DFT results

- CoNiAl$_2$ in Cmmm, No. 65: PET-OMat-S (machine-learned potential) lowest zone-centre optic mode frequency (negative when imaginary) 145.6 cm^-1
- CuFe$_2$Se$_4$ in Fd$\bar{3}$m, No. 227: DFT (LDA) formation enthalpy -0.32 eV/atom
- Sn2GeSiN4 in Pmc21: PET-OMAD-S (machine-learned potential) bulk elastic modulus 125 GPa
- MgRuSb2 in R3m: DFT (PBE) theoretical band gap 0.00 eV
- Co$_2$GeSi in P2$_1$/m, No. 11: DFT (PBEsol) DOS within ~0.2 eV of E$_F$ 0.619 states/eV per atom, degree of spin polarisation around E$_F$ -14.61 %, maximum atom-resolved spin moment 0.272 Bohr magnetons
- alpha-SnSe in Pnma, No. 62, +1.5% uniaxial strain along [100]: GW (G0W0 from PBE) (remark: doubtful: the k-points may have missed a band edge, or a crossing of bands) theoretical E$_g$ (direct) 0.934 eV; vs experimental value: unstrained SnSe (orthorhombic layered Pmcn, Pnma): smallest direct gap 1.05 eV (300 K, polarised white-light reflection/transmission)
- Hf$_5$TaN$_6$ in Amm2, No. 38, +1.6% biaxial strain in the (001) plane, other dimensions held: SevenNet-0 (machine-learned potential) strain energy 12.44 meV per atom, average of the two in-plane principal stresses (tension taken as positive) 10.40 GPa
- Ru3Pt in Pm-3m, on the lattice of Fe3Pt: DFT (PBE) theoretical band gap 0.00 eV
- SnLa$_2$TiO$_6$ in R$\bar{3}$, No. 148: hybrid DFT (HSE06) theoretical E$_g$ (direct) 2.107 eV
- WZr$_3$Si$_4$ in Pm, No. 6: DFT (PBE) avg. NN distance at the Zr site (7 neighbors) 2.751 Å
- ZrTi2O6 in C2: hybrid DFT (HSE06) theoretical E$_g$ (direct) 5.503 eV
- Ga$_4$SeS$_3$, two-dimensional (2D) nanosheet, -1.6% uniaxial strain in its plane, at right angles to a shortest lattice vector: DFT (r2SCAN) strain energy 2.115 meV per atom, uniaxial membrane stress (negative in compression) -1.379 N/m